{"formula": "BiSbSTe2", "sg": "R3m", "case": "Cd substituting for Sb, 1 in 7", "xc": "PBE+D3(BJ)", "computed width of the largest electronic gap close to EF [eV]": 0.231, "computed occupied-unoccupied gap [eV]": 0.000}
{"formula": "Zn2SeTe", "sg": "R3m", "xc": "PBE", "computed width of the largest electronic gap close to EF [eV]": 0.520, "computed occupied-unoccupied gap [eV]": 0.520, "measured": "ZnSe0.5Te0.5 (alloy, F-43m): band gap 2.3 eV"}
{"formula": "Ge2Si5", "sg": "Imma", "case": "C-on-Ge substitution, 12.5% C", "xc": "PBE", "computed width of the largest electronic gap close to EF [eV]": 0.458, "computed occupied-unoccupied gap [eV]": 0.458}
{"formula": "hexagonal GaP", "case": "neutral P vacancy, 36-atom cell", "xc": "PBE", "computed width of the largest electronic gap close to EF [eV]": 0.692, "computed occupied-unoccupied gap [eV]": 0.000, "measured": "GaP (wurtzite, P63mc): band gap 2.13 eV (nanostructure, 4 K)"}
{"formula": "Cd2HgS2Se", "sg": "Cm", "case": "neutral Hg interstitial, 36-atom cell", "xc": "rVV10", "computed width of the largest electronic gap close to EF [eV]": 0.335, "computed occupied-unoccupied gap [eV]": 0.335}
{"formula": "MgCdZn4O6", "sg": "P3m1", "case": "S substituting for O (site 3 of 6), 1 in 18", "xc": "PBE+D3", "computed width of the largest electronic gap close to EF [eV]": 0.750, "computed occupied-unoccupied gap [eV]": 0.750}
{"formula": "Mg2CdSnO4", "sg": "Pm", "case": "neutral O vacancy (next to 1 Cd, 1 Mg and 2 Sn), 32-atom cell", "xc": "LDA", "computed width of the largest electronic gap close to EF [eV]": 0.477, "computed occupied-unoccupied gap [eV]": 0.477}
{"formula": "Pb3SSe2", "sg": "Immm", "case": "neutral S interstitial, 30-atom cell", "xc": "HSE06", "computed width of the largest electronic gap close to EF [eV]": 0.985, "computed occupied-unoccupied gap [eV]": 0.985}
{"formula": "Al4Se3S", "sg": "P3m1", "case": "Zn substituting for Al (site 1 of 4), 1 in 16", "xc": "HSE06", "computed width of the largest electronic gap close to EF [eV]": 1.380, "computed occupied-unoccupied gap [eV]": 0.000, "net magnetic moment of the simulation cell (spin only) [Bohr magnetons]": 0.969, "maximum site-projected spin moment [Bohr magnetons]": 0.081}
{"formula": "Bi2InSbS2Te4", "case": "atomically thin sheet", "xc": "HSE06", "computed width of the largest electronic gap close to EF [eV]": 1.329, "computed occupied-unoccupied gap [eV]": 1.329}
{"formula": "CsCaBr3", "sg": "P6_3/mmc", "case": "neutral Br vacancy, 30-atom cell", "xc": "r2SCAN", "computed width of the largest electronic gap close to EF [eV]": 3.642, "computed occupied-unoccupied gap [eV]": 0.943}
{"formula": "BN", "sg": "Fmm2", "case": "neutral O at an interstitial site, 24-atom cell", "xc": "rev-vdW-DF2", "computed width of the largest electronic gap close to EF [eV]": 2.948, "computed occupied-unoccupied gap [eV]": 2.948, "measured": "undoped BN (phase not stated): band gap 6.0 eV (indirect)"}